Calculations on MgO [Fm-3m] (+1% biaxial strain in the (001) plane) with PBE yield a volume per atom of 9.8 Å^3/atom. Measurements on unstrained MgO (Fm-3m) find a volume of 9.34 Å³/atom (diffraction). Calculations on Ge3P4 [P31c] with PBEsol0 yield a theoretical direct band gap of 1.399 eV. With PBE, we obtain for Nb3C2 [Pnma] a heat of formation of -0.36 eV per atom. Calculations on Ni3Hg2Ga [P4/mmm] (+0.75% uniaxial strain along [110]) with PBE yield a volume per atom of 14.7 Å^3/atom.